WTiSe4 (No. 65) / GFN1-xTB (tight binding) / volume 21.4 Å3/atom
TaNb6 (No. 139) / DFT-HSE06 / volume 17.8 Å3/atom
VF3 (No. 221) / MACE-MPA-0 (machine-learned potential) / volume 15.3 Å3/atom [expt.: VF3 (R-3c): volume 12.95 Å³/atom (diffraction)]
wurtzite GaAs, +1.5% biaxial strain parallel to (11-20) / DFT-HSE06 / volume 23.4 Å3/atom [expt.: unstrained GaAs (F-43m): volume 22.59 Å³/atom (diffraction)]